First-principles data

## Hf₂Zr₅TaN₈ [P1, triclinic], C_N (site 8 of 8), 1 in 16
BEEF-vdW results
remark: doubtful: it includes the strain energy of another functional's geometry
substitutional energy: 1.65 eV

## (010)-oriented V₃Mo surface [Immm, orthorhombic], 12.8 Å film
HSE06 hybrid DFT results
remark: doubtful: it includes the strain energy of another functional's geometry
specific surface energy: 2.83 J/m^2

## Cu₂HgI₄ [P4̄2m, tetragonal], In_Hg, 1 in 4
EV93 results
total magnetic moment per cell: 0.926 μ_B
maximum spin magnetic moment on a single atom: 0.230 μ_B

## PdGeS₃ [Cmc2₁, orthorhombic], free-standing 2D crystal, 2 layers
HSE06 hybrid DFT results
valence band maximum below the vacuum level: 6.27 eV

## SrMg₂Rh₂ [P4/mbm, tetragonal], Sr_Mg×, 30-atom cell
r2SCAN meta-GGA results
average outward movement of the atoms coordinating the defect site: 0.104 Å
displacement d_max of the most displaced host atom: 0.231 Å

## CoNiPt₂ [P1̄, triclinic]
HSE06 hybrid DFT results
calculated VBM–CBM gap: 0.00 eV

## Pb₇S₂Te₅ [P1̄, triclinic], Sb_Pb (next to 6 Te), 1 in 14
HSE06 hybrid DFT results
calculated widest gap in the density of states around EF: 0.863 eV
calculated energy separation between the highest filled and lowest empty states: 0.000 eV

## (100)-oriented ZrCuGeAs surface [P4/nmm, tetragonal], 9.2 Å film
r2SCAN meta-GGA results
specific surface energy: 1.59 J/m^2

## YFeSi [P4/nmm], (100) surface, 6.0 Å film
AM05 results
calculated VBM–CBM gap: 0.00 eV

## (110)-oriented Hf₅Zn₃ surface [P4/mmm, tetragonal], 9.0 Å film
HSE06 hybrid DFT results
remark: doubtful: it includes the strain energy of another functional's geometry
specific surface energy: 2.03 J/m^2

## (100)-oriented ZrNiSi surface [Imm2, orthorhombic], 7.8 Å film
DFT-LDA results
WF: 4.50 eV

## Ba₂IrO₄ [P4/mmm, tetragonal]
DFT (PBEsol) results
remark: not the ground state; doubtful: the moment doesn't fit the electron count, so bands are partly filled on this k-mesh
electronic DOS in a window of about ±0.4 eV centered on the Fermi energy: 0.432 states/eV per atom
spin polarisation of the electronic states near the Fermi level: -17.27 %
maximum spin magnetic moment on a single atom: 1.172 μ_B
lab value: Ba2IrO4 (I4/mmm): ordered moment 0.34 μB (for Ir, muon spin rotation)